DFT-PBEsol run on FLi2 in P-3m1, no. 164, with the lattice vectors of Ag2F finished: computed band gap = 0.00 eV
DFT-PBE run on niobium finished: elastic constant C44 = 15.63 GPa, Poisson's ratio (Hill average) = 0.429, longitudinal speed of sound in a polycrystal = 4.967 km/s, transverse speed of sound in a polycrystal = 1.756 km/s, elastic Debye temperature = 225.3 K [expt.: C44 = 28.7 GPa (single crystal, 300 K), Poisson's ratio = 0.38, longitudinal speed of sound = 4.92 km/s (polycrystal, 293 K), transverse speed of sound = 2.092 km/s (293 K), Debye temperature = 275 K (bcc, 298 K)]
DFT (LDA) run on CNNbZr in I4_1md, no. 109 finished: computed band gap = 0.00 eV
DFT-PBEsol run on rhombohedral molybdenum diboride, ε_biax = +1% in the (0001) plane finished: resistivity times mean free path, ρλ (along c) = 6.933 10⁻¹⁶ Ω m², energy relative to the unstrained cell = 3.576 meV/atom, mean in-plane stress, positive in tension = 6.152 GPa